Simulation summary

## Al2PAs (R3m), +3% biaxial strain in the (0001) plane
HSE06@PBE results
theoretical smallest direct gap: 2.383 eV

## HfSnO4 (Cmmm), applied [010]–[001] shear of +4.5%
GW (G0W0@LDA) results
theoretical smallest direct gap: 4.228 eV

## ZnF2 (P42/mnm), with the lattice vectors of NiF2
HSE03 results
theoretical smallest direct gap: 5.861 eV
experiment: unstrained ZnF2 (P42/mnm): band gap 7.0 eV

## Ba2ZrTiO6 (P4/mmm), +1.6% uniaxial strain along [110]
PBEsol results
theoretical smallest direct gap: 1.922 eV

## Sb2STe2, sheet, -0.75% biaxial strain in its plane
HSE06 results
theoretical smallest direct gap: 1.195 eV

## KLaHf2O6 (P4/mmm)
PBE0@PBE results
theoretical smallest direct gap: 6.182 eV

## GeSi2N4 (R3m), -1.2% [1-100] uniaxial strain
HSE06@PBE results
theoretical smallest direct gap: 3.801 eV

## Ga3NSe3 (P-62m), at p = 3 GPa
HSE06@PBE results
theoretical smallest direct gap: 1.295 eV

## W3MoSe8 (Pmm2)
LDA results
theoretical smallest direct gap: 1.011 eV

## Sb2Te3, ultrathin sheet, in-plane εxx = εyy = +1%
HSE06 results
theoretical smallest direct gap: 1.140 eV

## SnGeSiN4 (P21/m)
HSE06@PBE results
theoretical smallest direct gap: 3.343 eV

## Mo2Se3Te (P3m1), -1.5% uniaxial strain along [0001]
LAK results
theoretical smallest direct gap: 1.124 eV
experiment: Mo2Se3Te (alloy, P63/mmc): optical gap 1.42 eV (1 layer, photoluminescence peak)